* TaSi$_2$C$_3$ (Cm): PET-OMat-S (machine-learned potential) (remark: without LO-TO splitting) ω$_{max}$(Γ) 1433 cm⁻¹
* NbW$_2$MoSe$_8$ (Pmm2), +2% uniaxial strain parallel to [001]: GFN1-xTB (tight binding) (remark: doubtful: the average over energy may be far from the value at the Fermi level itself, and can even change the other way) density of states N(E) averaged over approximately E$_F$ ± 0.4 eV 0.299 states/eV per atom
* YBi2O4Cl (P4/mmm), +2.25% uniaxial strain along [001]: DFT-LDA (remark: doubtful) directional harmonic mean hole mass ⟨1/m$_h$*⟩⁻¹ 0.896 m_e
* CdZn2S2Se (P3m1): DFT (PBEsol) volumetric mass density 4.844 g/cm3, average nearest-neighbour interatomic distance 2.363 angstrom, lattice parameter a 3.957 angstrom, lattice constant c 9.766 angstrom, average distance from the Cd site to its 4 nearest neighbors 2.520 angstrom
* Ga$_2$AlAs$_3$ (Imm2), biaxially strained by +1.6% in the (001) plane, cell otherwise fixed: PET-OMat-S (machine-learned potential) softest optical mode frequency at q = 0 (negative if unstable) 78.19 cm⁻¹
* ordered Sn$_{0.5}$Ge$_{0.25}$Si$_{0.25}$ (P$\bar{4}$m2), under an applied pressure of 4.5 GPa: DFT (PBEsol) lattice parameter a 4.187 angstrom, lattice constant c 5.904 angstrom, volumetric mass density 5.424 g/cm3, average nearest-neighbour interatomic distance 2.554 angstrom, shortest bond length from Sn to its first coordination sphere 2.547 angstrom, distance from Sn to its farthest first-shell neighbor 2.577 angstrom
* rock salt VN (Fm$\bar{3}$m): revPBE (remark: doubtful) density of states N(E) averaged over approximately E$_F$ ± 0.2 eV 0.843 states/eV per atom
* InTaO4 (Cmmm): GW (G0W0@PBE) calculated E$_g$^dir 3.807 eV
* Sc$_2$InGaO$_6$ (R3), +3% uniaxial strain parallel to [1$\bar{1}$00]: r2SCAN meta-GGA average electron effective mass 0.44 m_e
* Ta3VN4O4 (Cm), on the lattice of Ta3NbN4O4: LDA+U (remark: doubtful) average electron effective mass 1.49 m_e
* Cu$_4$TiS$_4$ (I$\bar{4}$2m): DFT (PBE) (remark: doubtful: it includes the strain energy of another functional's geometry) formation energy -0.61 eV per atom
* MoRu (P$\bar{6}$m2), under an applied pressure of 2.5 GPa: rev-vdW-DF2 calculated electronic band gap 0.00 eV [measured: Mo0.5Ru0.5 (alloy) at ambient pressure: band gap 0 eV (a metal, no gap)]
* Sr2NiMoO6 (I4/m): PBE+U magnetization M 0.00 Bohr magnetons per atom
* WMnB8 (P2/m): LAK calculated electronic band gap 0.00 eV
* NbReS$_4$, sheet: DFT (PBE) E$_{vac}$ − E$_{VBM}$ 5.71 eV
* Ga$_4$PN$_3$ (P$\bar{4}$3m): WC V/N 13.8 Å³ per atom
* LaTaO$_4$ (P$\bar{4}$m2): DFT (PBE) volumetric mass density 8.300 g/cm3, average nearest-neighbour interatomic distance 2.171 angstrom, lattice parameter a 3.643 angstrom, lattice constant c 5.785 angstrom, average distance from the La site to its 4 nearest neighbors 2.301 angstrom
* GeSi9 (Cm), -1% uniaxial strain along [010]: GFN1-xTB (tight binding) (remark: doubtful) average electron effective mass 0.37 m_e
* HfZrTaO$_6$ (P3m1): DFT (PBE) (remark: doubtful) density of states N(E) averaged over approximately E$_F$ ± 0.4 eV 0.469 states/eV per atom
* wurtzite BN: r2SCAN+D3(BJ)-ATM softest optical mode frequency at q = 0 (negative if unstable) 487.7 cm⁻¹, direction-averaged optical dielectric constant 4.457 [measured: BN (cubic): electronic permittivity 4.5 (polycrystal, 298 K, hot-pressed compact of crystallites, infrared reflectivity oscillator analysis)]
* hcp Ta (P63/mmc): PBEsol+SOC density of states N(E) averaged over approximately E$_F$ ± 0.2 eV 1.290 states/eV per atom, average Fermi velocity 4.670 10⁵ m/s
* GeO, sheet: TPSS E$_{vac}$ − E$_{VBM}$ 5.71 eV
* InSe (R3m): PBE+D3(BJ) (remark: without LO-TO splitting) ω$_{max}$(Γ) 224 cm⁻¹ [measured: highest zone-centre phonon 227 cm⁻¹ (gamma (layered), Raman)]
* Rb$_2$OsBr$_6$ (Fm$\bar{3}$m): MACE-MPA-0 (machine-learned potential) V/N 34.9 Å³ per atom